We ran r2SCAN on Sc2Mn3Al in P63/mmc and found that its net magnetic moment μ is 0.00 Bohr magnetons per atom.
When Hg2OBr in C2/c is calculated with r2SCAN+rVV10, the V/N is 21.3 Å^3/atom.
When MnFeCoSi6 in Pmm2 is calculated with r2SCAN, the enthalpy of formation is -0.23 eV atom⁻¹.
We ran HSEsol on ordered CdBr0.75Cl1.25 in P-3m1 and found that its net magnetic moment μ is 0.00 Bohr magnetons per atom.
We ran optB86b-vdW on CaCO3 in P6322 and found that its enthalpy of formation is -2.40 eV atom⁻¹. Measurements on CaCO3 (phase not stated) find a formation enthalpy of -1207.1 kJ/mol (298 K, polymorph not named, listed separately from calcite).
When PbFCl-type EuOCl in P4/nmm is calculated with r2SCANh, the enthalpy of formation is -2.92 eV atom⁻¹. In the lab, it shows a formation enthalpy of -903.4 kJ/mol, or -3.121 eV/atom (solution calorimetry in 1.000 N HCl).
When La2CoMnO6 in R-3 is calculated with r2SCAN+U fit to orders, Monte Carlo, the TC from Jij fitted to energies of spin configurations is 241 K. In the lab, La2CoMnO6 (double perovskite, P21/c) shows a Curie temperature of 226 K.
We ran r2SCAN on LuBi2O4Br in P4/mmm and found that its net magnetic moment μ is 0.00 Bohr magnetons per atom.
We ran r2SCAN on Li2AuO2 in C2/m and found that its net magnetic moment μ is 0.00 Bohr magnetons per atom.
We ran r2SCAN on Hf2Pd2Tl in P4/mbm and found that its centroid of the occupied palladium d states is -4.10 eV.
When BeP2O5F2 in Pbcm is calculated with r2SCAN+rVV10, the net magnetic moment μ is 0.00 Bohr magnetons per atom.
When LiSr3LaFeO8 in Amm2 is calculated with r2SCAN+U, the largest local moment is 2.60 μB, the saturation magnetization is 0.25 T, the abs((N_↑ − N_↓)/(N_↑ + N_↓)) at EF is 100 % and the lowest energy among non-FM spin configurations, referenced to FM is 0.0 meV per magnetic atom.